Simulation summary

When a sheet of Hf2ZrS2Se4 (Cm) (1 layer) is calculated with PET-MAD-S 1.6 (machine-learned potential) (remark: doubtful: it includes the strain energy of another functional's geometry), the formation energy from the elements is -1.6 eV per atom. We ran GGA-PBE on aluminum sulfide (No. 167) and found that its formation energy from the elements is -1.0 eV per atom. In experiments on Al2S3 (P61), the formation enthalpy is -724 kJ/mol (single crystal, 298 K). When ordered CsBr$_{0.75}$Cl$_{0.25}$ (No. 229) is calculated with GGA-PBEsol, the formation energy from the elements is -1.9 eV per atom. We ran DFT-LDA on CaMoO4 (I41/a) and found that its formation energy from the elements is -2.9 eV per atom. In the lab, CaMoO4 (I41/a) shows a formation enthalpy of -1546 kJ/mol, or -2.671 eV/atom (298 K, Kubaschewski's thermochemical tables). We ran GGA-PBE on Mg$_2$HgZn$_2$Te$_5$ (No. 160) and found that its formation energy from the elements is -0.5 eV per atom. We ran SevenNet-0 (machine-learned potential) on alpha-lithium gallate and found that its formation energy from the elements is -2.0 eV per atom. When Hf$_3$Zr$_3$N$_6$SO$_2$ (No. 8) is calculated with r²SCAN, the formation energy from the elements is -2.2 eV per atom. We ran PET-OMAD-S (machine-learned potential) on B1 calcium sulfide and found that its formation energy from the elements is -2.2 eV per atom. Experiment gives it a formation enthalpy of -480 kJ/mol (298 K).